Computed values

When MoPtS3Te in P3m1 is calculated with rVV10, the bulk modulus is 46 GPa.
We ran HSE06 on trigonal CaCo2As2 in P-3m1, No. 164 and found that its formation energy is -0.26 eV per atom.
Experimentally, Sc2Si2O7 (C2/m) has a volume of 11.47 Å³/atom (diffraction). When thortveitite (Sc2Si2O7) in C2/m is calculated with PET-MAD-S 1.6+D3(BJ) (machine-learned potential), the volume is 11.4 Å³ per atom.
We ran rev-vdW-DF2 on TaIrAl in Imma and found that its density of states within about 0.2 eV of the Fermi level is 0.900 states/eV per atom.
When hexagonal Ag3Sn in P6_3/mmc, No. 194 is calculated with HSE06, the density of states within about 0.2 eV of the Fermi level is 0.221 states/eV per atom.
When trigonal Al6P3As2Sb in P3m1, No. 156 is calculated with GGA-PBEsol, the elastic constant C33 is 152.3 GPa, the elastic constant C44 is 30.67 GPa, the Poisson's ratio (Hill average) is 0.279, the Vickers hardness (empirical estimate) is 5.813 GPa, the longitudinal speed of sound in a polycrystal is 6.237 km/s and the transverse speed of sound in a polycrystal is 3.452 km/s.
When orthorhombic Rb2Cu2HfS4 in C222, No. 21 is calculated with HSE06, the density is 4.469 g/cm³, the mean distance to the nearest neighbour is 2.642 Å, the lattice constant a is 5.769 Å, the lattice constant b is 13.51 Å, the lattice constant c is 5.767 Å and the mean distance from the Cu site to its 4 nearest neighbours is 2.426 Å.
When tetragonal NiAl4Ga in P4/mmm, No. 123 is calculated with LAK, the volume is 16.7 Å³ per atom.
When tetragonal NbIr2Cu in P4/mmm, No. 123 is calculated with OFR2, the density of states within about 0.2 eV of the Fermi level is 0.246 states/eV per atom and the mean Fermi velocity is 5.149 10⁵ m/s.
When cubic hafnium monosilicide (HfSi) in Fm-3m, No. 225 is calculated with TM, the density of states within about 0.2 eV of the Fermi level is 0.275 states/eV per atom and the mean Fermi velocity is 4.441 10⁵ m/s.
We ran PET-OMAD-S (machine-learned potential) on tetragonal CaIrSn in P4/nmm, No. 129 (under 4.5 GPa) and found that its volume is 21.2 Å³ per atom.
We ran GGA-PBEsol on orthorhombic La2AlSi in Amm2, No. 38 and found that its bulk modulus is 57 GPa.
When hexagonal Be5Sc in P6/mmm, No. 191 is calculated with SevenNet-l3i5 (machine-learned potential), the volume is 10.4 Å³ per atom.
When triclinic GePb2Si2C4Sn in P1, No. 1 is calculated with GGA-PBEsol (remark: without LO-TO splitting), the highest zone-center phonon frequency is 732 cm⁻¹.
We ran HSE06 on rhombohedral Cs2H6GeO6 in R-3, No. 148 and found that its calculated smallest direct gap is 5.956 eV.
When Ga2Al2AsSb3 in P3m1 (-2% biaxial strain in the (11-20) plane) is calculated with GGA-PBEsol, the lowest optical phonon at the zone centre (negative if imaginary) is 34.96 cm⁻¹.